Calculated properties

AlIr7 (Fm-3m, #225), neutral Ir_Al defect, 32-atom supercell by HSE06 hybrid DFT → N(E) within ~0.4 eV of E_F 0.532 states/eV per atom
SrSnS2 (Pmn21), (100) surface, 10.4 Å film by HISS → VBM depth below vacuum 4.2 eV
β-gallium monoselenide, Nb_Ga defect, substitution level 1/16 by HSE06+D3(BJ) (remark: doubtful: it includes the strain energy of another functional's geometry) → substitution energy E_sub 2.3 eV
Ti4FeNi, (110) film, about 8 Å thick by HSE06 hybrid DFT → theoretical E_g 0.0 eV
AgLa2Si3 (P-6m2, #187), (11-20) face, slab thickness = 4.2 Å by DFT (PBEsol) → N(E) within ~0.2 eV of E_F 0.586 states/eV per atom
Hg2Ag4Ge2Te3SSe4 (P1, #1) by r2SCAN meta-GGA (remark: doubtful: it includes the strain energy of another functional's geometry) → energy of mixing ΔE_mix (reference states: Ag2HgGeS2Se2 and Ag2HgGeTe2Se2, both in space group C2) 10.05 meV atom⁻¹
Ta5Mo (C2/m) by HSE06 hybrid DFT (remark: doubtful: it includes the strain energy of another functional's geometry) → E_form -0.1 eV/atom
Mo5V3N8 (P2/m, #10) by DFT (PBEsol) → N(E) within ~0.4 eV of E_F 0.375 states/eV per atom
CoIr3, film with its surfaces parallel to the (100) planes, thickness ~8 Å, Rh replacing the outermost Co atoms by DFT (PBEsol) → total magnetic moment per atom 0.2 μB/atom
Ga8PGeAs5Sb (P1, #1), dopants on mutually distant sites by r2SCAN+SOC (remark: doubtful) → theoretical maximum gap around the Fermi energy 0.318 eV
Pd7SnP2Te2 (I4/mmm), S substituting for P, 12.5% S by r2SCAN meta-GGA → length of lattice vector a 3.951 Å, cell parameter along the c axis 28.65 Å, average bond length at the dopant site (5 nearest neighbors) 2.383 Å, ΔV/V (per-atom volumes) 0.231 %
Mg4Pt5Al (P4/mmm), Ga substituting for Al, 1 in 4 by HISS → N(E) within ~0.4 eV of E_F 0.193 states/eV per atom
Mg2Ir3Zn3 (Amm2), neutral Ir vacancy (site 1 of 2), 24-atom cell by DFT-LDA → N(E) within ~0.4 eV of E_F 0.439 states/eV per atom
AlRu4Sc2Mg (P4/mmm, #123) by HSE03 → N(E) within ~0.4 eV of E_F 0.745 states/eV per atom
ε-molybdic anhydride, Cr_Mo defect, substitution level 1/8 by r2SCAN meta-GGA → theoretical maximum gap around the Fermi energy 1.927 eV, theoretical E_gap (HOMO-LUMO) 1.927 eV; vs observed: undoped MoO3 (orthorhombic alpha-MoO3, Pnma): band gap 3.2 eV
BiSc5Te4 (Immm, #71) by r2SCAN meta-GGA → length of lattice vector a 4.176 Å, b 5.916 Å, cell parameter along the c axis 20.90 Å
SnZr3N (Cmcm, #63) by PET-OMAD-S (machine-learned potential) → E_form -1.2 eV/atom
Pd6Ge2S (P-62m, #189), (10-10) face, slab thickness = 6.0 Å by HSE12s (remark: doubtful: it includes the strain energy of another functional's geometry) → γ_surf 1.4 J/m2
SnPd6La2 (P-3m1, #164), (10-11) face, slab thickness = 3.9 Å by r2SCAN+D3(BJ)-ATM → N(E) within ~0.2 eV of E_F 0.397 states/eV per atom
NiWO4 (P2/c), Sb substituting for W, 12.5% Sb by PBEsol+DMFT (remark: not the ground state) → largest long-lived d-shell local moment in the paramagnetic state 1.823 μ_B, maximum equal-time d-shell moment 1.879 μ_B
CaP4 (P2_1/c, #14), (010) face, slab thickness = 12.9 Å by DFT-LDA → VBM depth below vacuum 4.5 eV
Co2Fe3Mn2, film with its surfaces parallel to the (110) planes, thickness: approx. 11 Å, indexing: ordered cell, substitution: Ni for outermost Co by EV93 → total magnetic moment per atom 1.9 μB/atom
Zn3Ag4Zr2 (Fmmm, #69), (001) face, slab thickness = 6.7 Å by SevenNet-l3i5 (machine-learned potential) → γ_surf 0.8 J/m2
BiPdTe (P2_13, #198), neutral H_i defect, 24-atom supercell by SCAN+rVV10 → N(E) within ~0.4 eV of E_F 0.412 states/eV per atom